According to PBEsol, orthorhombic CsAgP2S6 (space group Imm2, orthorhombic) has a computed lowest direct bandgap of 0.847 eV.
At the GW (G₀W₀@LDA) level, tetragonal KMgAs (space group P4/nmm, tetragonal) (+3% (100) biaxial strain) shows a computed lowest direct bandgap of 1.325 eV.
According to HSE06@PBE, monoclinic LiAuI4 (space group P21/c, monoclinic) (+1% (001) biaxial strain) has a computed lowest direct bandgap of 1.136 eV.
According to GW (G₀W₀@PBE), rock-salt CsCl (space group Fm-3m, cubic) (P = 3 GPa) has a computed lowest direct bandgap of 7.795 eV. In experiments on CsCl (Pm-3m) at ambient pressure, the band gap is 8.3 eV.
According to HSE06@PBE, rhombohedral InGaO3 (space group R32, rhombohedral) (sheared by +3% between the [0001] and [1-100] axes) has a computed lowest direct bandgap of 3.098 eV. As measured, unstrained InGaO3 (β-Ga2O3 type, C2/m) has a band gap of 3.3 eV (approximate).
According to RPBE+D3, a sheet of Bi2Se2Te (-1.6% biaxial strain in its plane) has a computed lowest direct bandgap of 1.342 eV.
According to HSE06, orthorhombic ordered In0.5Al0.5N (space group Pna21, orthorhombic) (ε_[010] = +2%, uniaxial) has a computed lowest direct bandgap of 2.709 eV. In the lab, In0.5Al0.5N (alloy, wurtzite, P63mc) shows an optical gap of 2.56 eV (film, sputtered on sapphire, degenerate n-type 10^20-10^21 cm-3, Burstein-Moss shifted).
At the GW (G₀W₀@PBE) level, trigonal SrAlSiH (space group P3m1, trigonal) shows a computed lowest direct bandgap of 1.749 eV.
At the GW (G₀W₀@PBEsol) level, Ga2AlP3 (space group P3m1) shows a computed lowest direct bandgap of 2.817 eV.
According to HSE06, tetragonal SrO2 (space group I4/mmm, tetragonal) has a computed lowest direct bandgap of 4.763 eV.
At the HSE06@PBE level, orthorhombic Sr2ZnS3 (space group Pnma, orthorhombic) (+1.2% (001) biaxial strain) shows a computed lowest direct bandgap of 3.417 eV.
According to PBE, tetragonal HfSe2 (space group P42/nmc, tetragonal) (P = 1.5 GPa) (remark: doubtful: the gap is so narrow that the bands may be crossed or inverted) has a computed lowest direct bandgap of 0.182 eV. Measurements on HfSe2 (1T, P-3m1) at ambient pressure find a smallest direct gap of 2.02 eV (reflectivity).